Calculated properties

Compound; Space group; Theory; Cell volume per atom [Å³ per atom]; experimental value
K2Hg3Br8; C2/m; r2SCAN+rVV10; 34.6; -
NbV3(PO4)6; P1; r2SCAN+U; 13.2; -
In2AlF5; Cmcm; r2SCAN+rVV10; 18.1; -
MgMn2AuN; P4/mmm; r2SCAN meta-GGA; 13.8; -
K6H2I3Br; C2/m; r2SCAN+rVV10; 35.1; -
C6H16In2N2Se5; C2/c; r2SCAN+rVV10; 12.8; volume = 13.12 Å³/atom (293 K, diffraction)
Y2Zn2Sn; Cmmm; r2SCAN meta-GGA; 22.3; -
Bi2FeInO6; R3; r2SCAN+U; 13.5; -
Ta8Nb3W2; P-1; r2SCAN meta-GGA; 17.6; -
BaLa2CuS5; I4/mcm; r2SCAN meta-GGA; 23.9; -
Ru3Al2B2; Cmmm; r2SCAN meta-GGA; 11.1; -
Ta3VMo8; Immm; r2SCAN meta-GGA; 15.9; -